Computed values

* LaYO3 [P3m1], (11-20) surface, 5.7 Å film: GGA-PBEsol calculated band-gap energy 2.53 eV
* CuPt-ordered AlGaAs2 (11-20) surface, 12.2 Å thick layer: HSE06@PBE calculated band-gap energy 1.62 eV
* Nb6AsP5 (010) surface [Imm2], 15.1 Å thick layer: GGA-PBEsol calculated band-gap energy 0.00 eV
* δ-GaSe [P63mc], sheet, 3 layers: HSE06@PBE calculated band-gap energy 2.12 eV [measured: GaSe (P63mc): band gap 3.5 eV (film, 1 layer, 77 K, scanning tunnelling spectroscopy)]
* CsGaSe3 [P21/c]: HSE06@PBE calculated band-gap energy 2.63 eV [measured: optical gap 2.17 eV (at an unstated temperature, by diffuse reflectance, on a powder)]
* Ge2SnSiO8 [P1]: PBE0@PBE calculated band-gap energy 5.52 eV
* InGaAl4P6 [P3m1]: LDA calculated band-gap energy 0.99 eV
* wurtzite ZnTe (11-20) surface [P63mc], 6.5 Å thick layer: HSE06@PBE calculated band-gap energy 2.77 eV [measured: ZnTe (P63mc): optical gap 3.13 eV (nanostructure, 1.5 nm, (11-20) face, UV-Vis absorption)]
* GeAsSe [Pnna], 2D sheet, 3-layer slab: HSE06 calculated band-gap energy 2.35 eV
* Mg2Zn2SeTe3 [Pmm2]: HSE06@PBE calculated band-gap energy 2.01 eV
* HfZrNi2Sn2 [R3m]: LDA calculated band-gap energy 0.45 eV
* TaN [I41md]: HSE06@PBE calculated band-gap energy 1.00 eV [measured: TaN (ε, hexagonal, P-62m): band gap 0 eV (a metal, no gap)]
* Na2TiWO6 [R3]: LDA+U (remark: doubtful) calculated band-gap energy 1.89 eV
* YNbO4 (001) surface [P2/c], 10.5 Å thick layer: GGA-PBE calculated band-gap energy 3.41 eV [measured: bulk YNbO4 (monoclinic fergusonite, C2/c): band gap 4.55 eV (powder, UV-vis diffuse reflectance)]
* Sr2Pd4As2SbP [P4mm]: GGA-PBE calculated band-gap energy 0.00 eV
* orthorhombic Sb2Se3 [Pnma], sheet, 2 layers: LDA calculated band-gap energy 0.67 eV [measured: bulk Sb2Se3 (Pnma): band gap 1.2 eV (300 K)]